When cubic ordered PbTe<sub>0.25</sub>Se<sub>0.75</sub> (Pm-3m, #221) is calculated with r2SCAN, the cell volume per atom is 31.0 Å3/atom.
We ran PET-OMat-S (machine-learned potential) on cubic AlP and found that its cell volume per atom is 20.9 Å3/atom.
We ran PET-OMAD-S (machine-learned potential) on RbKBr2 (P4/mmm) and found that its cell volume per atom is 37.8 Å3/atom.
We ran PBE+SOC on cubic AuIn<sub>2</sub> (Fm-3m, #225) and found that its cell volume per atom is 24.8 Å3/atom. As measured, AuIn2 (Fm-3m) has a volume of 22.91 Å³/atom (diffraction).